rMS-RPBEl gives Cl substituting for C in Hf3CSb [Cmcm] (1 in 6) (remark: doubtful: it includes the strain energy of another functional's geometry) a substitutional energy of 2.20 eV. r2SCAN+SOC gives a (100)-oriented surface of TiRhSi [Pnma] (slab thickness = 6.2 Å) an E_vac − EF of 3.06 eV. As measured, Cu2FeSiS4 (Pmn21) has an ordered moment of 2.9 μB (for Fe, 2 K, neutron powder diffraction). r2SCAN+rVV10 predicts that wurtz-stannite Cu2FeSiS4 has a largest single-site spin moment (m_max) of 3.299 μB. Measurements on Zr3N4 (I-43d) find a band gap of 1.6 eV (cubic Th3P4 type, direct; spectroscopy combined with theory, soft X-ray spectroscopy). HSE06 predicts that c-Zr3N4 [I-43d] has a calculated widest gap in the density of states around EF of 1.557 eV and a calculated ε(lowest unoccupied) − ε(highest occupied) of 1.557 eV. r2SCAN gives a (11-20)-oriented surface of Sr2Ni3 [P-3m1] (slab thickness = 8.1 Å) a surface energy per unit area of 0.98 J/m². PBEsol gives a Pb-on-Na substitution (Pb_Na) (next to 3 As, 1 Li and 2 Na) in Cs2Na3LiAs2 [Pm] (on 1 of 12 sublattice sites) (remark: doubtful: the moment doesn't fit the electron count, so bands are partly filled on this k-mesh) a total spin magnetic moment of the cell of 0.750 μB and a largest single-site spin moment (m_max) of 0.111 μB. HSE06 predicts that a Ni-on-Pd substitution (Ni_Pd) in Sc4Pd2AuIn [R-3m] (on 1 of 8 sublattice sites) has a substitutional energy of 1.25 eV. PET-OMat-S (machine-learned potential) predicts that a Fe-on-Pt substitution (Fe_Pt) in BaPtGe3 [I4mm] (on 1 of 5 sublattice sites) has a substitutional energy of 1.84 eV. Experiment gives Ba2Nb5O9 (P4/mmm) a = 4.171, c = 12.226 Å (diffraction). r2SCAN predicts that Ba2Nb5O9 [P4/mmm] has a length of lattice vector a of 4.178 angstrom and a unit cell dimension c of 12.24 angstrom. HISS gives a Pt-on-Fe substitution (Pt_Fe) in ZrFeCo4 [F-43m] (on 1 of 4 sublattice sites) a near-Fermi-level density of states (DOS, window half-width ≈ 0.4 eV) of 0.323 states/eV per atom, a spin polarization near EF of -10.72 %, a total spin magnetic moment of the cell of 37.83 μB and a largest single-site spin moment (m_max) of 3.428 μB. HSE06 predicts that Cr substituting for V in VP2O7 [P21] (1 in 4) (remark: doubtful) has a calculated widest gap in the density of states around EF of 2.024 eV. r2SCAN gives MnCo3Ni3 [P63/m] a mass per unit volume of 8.829 g cm⁻³, an average nearest-neighbor distance ⟨dNN⟩ of 2.441 angstrom, a length of lattice vector a of 6.606 angstrom, a unit cell dimension c of 4.060 angstrom and an average distance between Mn and its 12 nearest neighbours of 2.510 angstrom. r2SCAN+rVV10 gives a sheet of HfS2 [R-3m] (layer count 1) a calculated Eg (direct) of 2.430 eV. r2SCAN predicts that a neutral Au vacancy in Ti2MoAu [Fm-3m] (32-atom cell, from the pure elements) has a ΔEf of 2.57 eV. LDA predicts that an In-on-Ag substitution (In_Ag) in AgCuAl3 [P-3m1] (on 1 of 8 sublattice sites) has a near-Fermi-level density of states (DOS, window half-width ≈ 0.4 eV) of 0.332 states/eV per atom. HSE06 gives a Rh-on-Zr substitution (Rh_Zr) in AlB2-type ZrB2 (on 1 of 8 sublattice sites) a near-Fermi-level density of states (DOS, window half-width ≈ 0.4 eV) of 0.183 states/eV per atom. rev-vdW-DF2 gives W3MoSe4Te4 [Pm] a near-Fermi-level density of states (DOS, window half-width ≈ 0.4 eV) of 0.300 states/eV per atom. r2SCAN predicts that Ca8Al11NiO26 [P-4] has a largest single-site spin moment (m_max) of 1.973 μB. HSE06 gives a (001)-oriented surface of AuO [C2/c] (slab thickness = 10.2 Å) an E_vac − EF of 5.99 eV. LDA gives a (110) film of PtAl (about 9 Å thick, with In for the outermost Al) a calculated Eg of 0.00 eV. PBEsol gives TaMoRuRh5 [Amm2] an enthalpy of formation of -0.40 eV/atom. HSE12s predicts that a (100)-oriented surface of V7Co [I4/mmm] (slab thickness = 10.3 Å) has an E_vac − EF of 4.76 eV. SCAN+rVV10 predicts that a (110)-oriented surface of CoPS [Pmn21] (slab thickness = 13.3 Å) has an ionisation energy of 5.20 eV. LDA gives Fe substituting for Ir in Ba2IrO4 [I4/mmm] (1 in 5) a near-Fermi-level density of states (DOS, window half-width ≈ 0.4 eV) of 0.479 states/eV per atom, a spin polarization near EF of -3.37 % and a largest single-site spin moment (m_max) of 3.607 μB.